DFT results

Q: What does PBE give for the (100) surface of Na4ZrCO6 (space group C2) (9.3 Å film)?
A: The calculated smallest direct gap is 3.016 eV.

Task: estimate the AM05 result for a neutral Sn vacancy (site 2 of 5) in SiSn (space group Cm) (30-atom cell).
Answer: electronic density of states near the Fermi level (within about 0.4 eV) 0.235 states/eV per atom

Q: What does r2SCAN give for Zr at the Ta position in TaWMo2 (space group No. 10) (doped with 25% zirconium)?
A: The electronic density of states near the Fermi level (within about 0.4 eV) is 0.491 states/eV per atom.

Task: estimate the PBEsol result for a 2D form of Hf3ZrSn4Se16.
Answer: average nearest-neighbor distance ⟨dNN⟩ 2.673 Å, geometric thickness (center to center of the outermost atoms) 3.187 Å, cell parameter a 13.32 Å, b-axis lattice constant 14.81 Å, Hf–neighbour distance averaged over the 6 closest atoms 2.665 Å and Zr–neighbour distance averaged over the 6 closest atoms 2.688 Å

Q: What does PBEsol give for the (001) surface of LuNbO4 (space group P21) (16.0 Å film)?
A: The calculated smallest direct gap is 2.806 eV.

Q: What does PBEsol give for silver orthovanadate (Ag3VO4) (space group No. 15)?
A: The me* is 1.31 m_0.

Q: What does Stillinger-Weber (force field) give for Hg4ZnTe5 (space group I-4m2)?
A: The lowest optical phonon frequency at Γ (imaginary shown as negative) is 28.87 cm⁻¹.

Task: estimate the PET-OMAD-S (machine-learned potential) result for the TiTaGeSi3(100) surface (space group No. 5) (d_slab = 8.5 Å).
Answer: surface energy 2.00 J m-2

Task: estimate the HSE06@PBE result for the scheelite-type yttrium orthoarsenate(001) surface (d_slab = 8.4 Å).
Answer: conduction band minimum below the vacuum level 2.89 eV

Task: estimate the PBE+D3(BJ) result for diantimony trisulfide (Sb2S3) (space group No. 12).
Answer: average volume per atom 23.9 Å³ per atom
As measured, Sb2S3 (Pnma) has a volume of 24.16 Å³/atom (diffraction).

Task: estimate the PBE result for the (010) surface of InGaAlP3 (space group Cm) (8.0 Å film).
Answer: surface energy 0.70 J m-2

Q: What does rev-vdW-DF2 give for a 2D form of PdPtSTe (space group No. 160) (4-layer-thick film)?
A: The calculated band gap is 0.00 eV.